r2SCAN+D4+SOC run on AlZn₄ (Cmmm), lattice parameters set to Au₄Al values finished: mean density of states in a window of roughly ±0.2 eV centred on E_F = 0.293 states/eV per atom
HSE06 run on B11 AgTi, uniaxial strain ε = +1.6% along [110] finished: calculated band gap = 0.00 eV
r2SCAN+D3(BJ) run on Sc₄Se₃Te₃ (Cm) (remark: doubtful) finished: electron effective mass m* = 0.44 m0
HSE06 run on IrSiY₂ (Amm2), uniaxial strain ε = -2% along [001] finished: mean atomic volume = 21.8 A^3/atom
mBEEF run on CoMn₄Ni₃ (Im3̄m) finished: magnetization M = 2.38 Bohr magnetons per atom
optB88-vdW run on D022-GaMn₃, uniaxial strain ε = -1% along [001] finished: magnetization M = 0.44 Bohr magnetons per atom; vs measured: unstrained GaMn3 (tetragonal D0_22, I4/mmm): saturation moment per atom 0.25 μB (approximate value)
GAM run on CuGaHg₂S₂Te₂ (P1) finished: mean atomic volume = 28.9 A^3/atom
B1WC run on Al₂GaN₃ (P3̄m1), uniaxial strain ε = +1% along [112̄0] finished: calculated E_g (direct) = 5.381 eV; vs measured: Al2GaN3 (alloy, P63mc): band gap 4.87 eV (film, optical transmittance and reflectance)
r2SCAN+D3(BJ) run on rhombohedral Bi2Se3 (R-3m), -4.5% uniaxial strain along [0001] finished: mean atomic volume = 28.3 A^3/atom; vs measured: unstrained Bi2Se3 (R-3m): volume 28.38 Å³/atom (diffraction)
PBEsol run on Mg₂ZnZr₂ (I4/mmm) (remark: without LO-TO splitting) finished: highest-frequency Γ mode without LO–TO splitting = 259 cm^-1
r2SCAN run on LiScSe2 (R-3m) finished: E_f = -1.85 eV/atom
PET-OMAD-S (machine-learned potential) run on CsI₈Rb₃ (Cm) (remark: without LO-TO splitting) finished: highest-frequency Γ mode without LO–TO splitting = 156 cm^-1
evGW0@r2SCAN run on Ga₃O₈ScZn₂ (R3̄m) finished: calculated band gap = 4.93 eV
PET-MAD-S 1.6 (machine-learned potential) run on BaCaN₂Sb₂ (P4̄m2) (remark: without LO-TO splitting) finished: highest-frequency Γ mode without LO–TO splitting = 286 cm^-1
LDA run on PtV₅ (Cmmm) finished: mean density of states in a window of roughly ±0.2 eV centred on E_F = 0.882 states/eV per atom
PBEsol run on AgInSb (Ima2) (remark: without LO-TO splitting) finished: highest-frequency Γ mode without LO–TO splitting = 161 cm^-1
r2SCAN+D3(BJ) run on Hf3Sn2S5Se5 (P3m1) finished: mean atomic volume = 24.1 A^3/atom
HSE06 run on BaLaAgS3 (Cmcm), +3% uniaxial strain along [001], other dimensions held finished: average distance from each atom to its closest neighbor = 2.710 Å, shortest bond length from S to its first coordination sphere = 2.537 Å, distance from sulfur to the furthest atom in its first coordination sphere = 3.155 Å
PBEsol run on M-type lutetium tantalate, under biaxial strain of -1.6% in the (001) plane finished: static relative permittivity = 19.1; vs measured: unstrained LuTaO4 (M'-type fergusonite, P2/a, P2/c): static permittivity 16.2 (ceramic, 300 K, infrared reflectivity fit)
r2SCAN run on CaMoO₈SrW (I4̄) (remark: without LO-TO splitting) finished: highest-frequency Γ mode without LO–TO splitting = 924 cm^-1
PBEsol run on Ga₅InSb₆ (R3) finished: second-order elastic constant C44 = 22.64 GPa, ν_H = 0.262, calculated Vickers hardness (empirical relation) = 4.186 GPa, v_L (polycrystal) = 3.917 km/s, isotropic aggregate V_S = 2.223 km/s, Debye temperature from elastic constants = 238.3 K
PBEsol run on BaMg₂O₃ (Immm), under biaxial strain of -0.8% in the (100) plane finished: lowest optical phonon frequency at Γ (imaginary shown as negative) = 106.6 cm^-1, lattice thermal conductivity at room temperature, averaged over x, y and z = 9.380 W/m-K, isotropic average of the lattice thermal conductivity tensor at room temperature in the absence of isotopic disorder = 9.569 W/m-K
r2SCAN run on L21 AlCu₂Sc finished: mean atomic volume = 14.6 A^3/atom
PBEsol run on BaPtInSn2 (Imm2) (remark: without LO-TO splitting) finished: highest-frequency Γ mode without LO–TO splitting = 179 cm^-1